Computed values

zinc blende tantalum(IV) carbide by PBEsol → mean atomic volume 13.8 A^3/atom; vs measured: TaC (Fm-3m): volume = 11.04 Å³/atom (diffraction)
BaCd2Sb2 in P-3m1 by PBEsol → mean atomic volume 31.6 A^3/atom
CeY in R-3m by PBE → mean atomic volume 30.9 A^3/atom
ordered Nb0.5Ta0.5 in P4/mmm by SCAN → mean atomic volume 18.2 A^3/atom
Ga3AlN4 in P-43m, -1% biaxial strain in the (001) plane by PBEsol → mean atomic volume 11.0 A^3/atom
Se (elemental selenium) in P3121, (0001) in-plane biaxial strain of -3% by LDA → mean atomic volume 21.9 A^3/atom; vs measured: unstrained Se (P3121): volume = 26.10 Å³/atom (diffraction)
PtSn4-type IrSn4, (001) in-plane biaxial strain of -1.5% by PBEsol → mean atomic volume 22.3 A^3/atom; vs measured: unstrained IrSn4 (I41/acd): volume = 22.66 Å³/atom (diffraction)
NbNBr in Pmn21, uniaxial strain ε = +1.5% along [100] by r2SCAN+D3(BJ) → mean atomic volume 21.4 A^3/atom
ordered GaTe0.25Se0.25S0.5 in P3m1 by PET-OMAD-S+D3(BJ) (machine-learned potential) → mean atomic volume 22.6 A^3/atom
CsPbFBr2 in P4/mmm by MACE-MPA-0+D3(BJ) (machine-learned potential) → mean atomic volume 35.5 A^3/atom
ordered SrHf0.5Zr0.5O3 in Amm2 by LDA → mean atomic volume 13.7 A^3/atom
CoPt3GeSi3 in Pm, -1% biaxial strain in the (010) plane by r2SCAN+rVV10 → mean atomic volume 14.3 A^3/atom
Al3PAs2 in Imm2, at a pressure of 1.5 GPa by CHGNet 0.3.0 (machine-learned potential) → mean atomic volume 22.0 A^3/atom
Tb10Ru3Fe3Ga4 in R3 by PBE → mean atomic volume 21.6 A^3/atom
B1 indium mononitride by LDA → mean atomic volume 12.3 A^3/atom; vs measured: InN (P63mc): volume = 15.39 Å³/atom (diffraction)
ordered PbHf0.5Zr0.5O3 in P4/mmm, at a pressure of 4 GPa by MACE-MPA-0+D3(BJ) (machine-learned potential) → mean atomic volume 14.1 A^3/atom
In2O (diindium monoxide) in Pn-3m by PBEsol → mean atomic volume 21.2 A^3/atom
rock salt hafnium(III) nitride in Fm-3m by PBE → mean atomic volume 11.8 A^3/atom; vs measured: volume = 11.53 Å³/atom (diffraction)
SnSSe in P1 by PET-OMat-S (machine-learned potential) → mean atomic volume 32.8 A^3/atom
ordered Ta0.25Nb0.75As0.5P0.5 in Cm, uniaxial strain ε = -2.4% along [010] by PBE → mean atomic volume 16.7 A^3/atom
ordered Zr0.75Hf0.25O2 in Amm2 by PBE → mean atomic volume 11.5 A^3/atom
Cu2CdSnO4 in P-3m1, at 8 GPa by PET-OMat-S (machine-learned potential) → mean atomic volume 14.0 A^3/atom
ZrGeO4 in P-421m by PBEsol → mean atomic volume 11.1 A^3/atom; vs measured: ZrGeO4 (I41/a): volume = 10.41 Å³/atom (diffraction)
ordered PbSe0.4Te0.6 in C2/m, (001) in-plane biaxial strain of +0.5% by LDA → mean atomic volume 30.3 A^3/atom
ordered CdSe0.5Te0.5 in R-3m by BLYP → mean atomic volume 28.2 A^3/atom
Mg4CdCuO6 in P2/m by LDA → mean atomic volume 9.7 A^3/atom
3C-carborundum by optB88-vdW → mean atomic volume 10.5 A^3/atom; vs measured: volume = 10.35 Å³/atom (diffraction)
SnCd2S3 in I4/mmm by PBE → mean atomic volume 22.0 A^3/atom
FeCoNi in P3m1 by MACE-MPA-0 (machine-learned potential) → mean atomic volume 11.3 A^3/atom
SnSb2Se2Te2 in R-3m by r2SCAN → mean atomic volume 28.6 A^3/atom
GeSb2Se2Te2 in I-4m2 by PBE → mean atomic volume 30.0 A^3/atom
Ge6TeSe5 in Cm by MACE-MPA-0 (machine-learned potential) → mean atomic volume 24.4 A^3/atom